Simulation summary

r2SCAN predicts that Fe3Pd4Cu (P4/mmm) has a bulk modulus of 177 GPa.

r2SCAN gives Tc2N (P6_3/mmc) a bulk modulus of 366 GPa.

r²SCAN+rVV10 gives HgZrAs2O8 (C2/m) a bulk modulus of 45 GPa.

r²SCAN+rVV10 predicts that glaserite-type K3NaSe2O8 has a bulk modulus of 38 GPa.

r2SCAN predicts that BeNb2Si (Amm2) has a bulk modulus of 194 GPa.

r2SCAN predicts that Co24Fe7Ge (Pm-3m) has a bulk modulus of 203 GPa.

r²SCAN+rVV10 gives Mg2Ba2P3 (C2/m) a bulk modulus of 51 GPa.

r²SCAN+rVV10 gives GaZn2PN4 (Pmn2_1) a bulk modulus of 202 GPa.

r2SCAN predicts that Cd7Tb2 (P-3m1) has a bulk modulus of 63 GPa.

r²SCAN+U gives hausmannite (Mn3O4) a bulk modulus of 142 GPa. In experiments on Mn3O4 (I41/amd), the bulk modulus is 137.4 GPa.

r²SCAN+rVV10 gives ordered MgSe0.5S0.5 (P-4m2) a bulk modulus of 56 GPa.

r2SCAN gives Pt2La6N (P2_1/c) a bulk modulus of 51 GPa.

r2SCAN predicts that AlSc3Si2 (Cmcm) has a bulk modulus of 95 GPa.

r2SCAN gives Ni3Ca2 (Cmce) a bulk modulus of 76 GPa.

r²SCAN+rVV10 gives GaTi3N4 (Pm-3m) a bulk modulus of 273 GPa.

r²SCAN+rVV10 predicts that α-Bi2O3 (P21/c) has a bulk modulus of 68 GPa. In the lab, it shows a bulk modulus of 85.4 GPa (alpha, monoclinic, powder, 300 K, high-pressure synchrotron XRD).

r²SCAN+rVV10 predicts that ordered Rb0.5K0.5Te (P-62m) has a bulk modulus of 15 GPa.

r²SCAN+rVV10 predicts that Sr2Au2Bi (Cmmm) has a bulk modulus of 50 GPa.

r2SCAN gives Ta3Ti2B6 (Cmmm) a bulk modulus of 276 GPa.

r2SCAN predicts that Ni2Hf2Mg3 (Cmmm) has a bulk modulus of 71 GPa.

r2SCAN gives NiAs-type VP (P63/mmc) (no spin) a bulk modulus of 177 GPa.

r2SCAN gives SnCu16Ni47 (I4/mmm) a bulk modulus of 202 GPa.

r2SCAN gives chalcopyrite AlLiTe2 a bulk modulus of 30 GPa.

r²SCAN+rVV10 gives NaUF6 (Fm-3m) a bulk modulus of 27 GPa.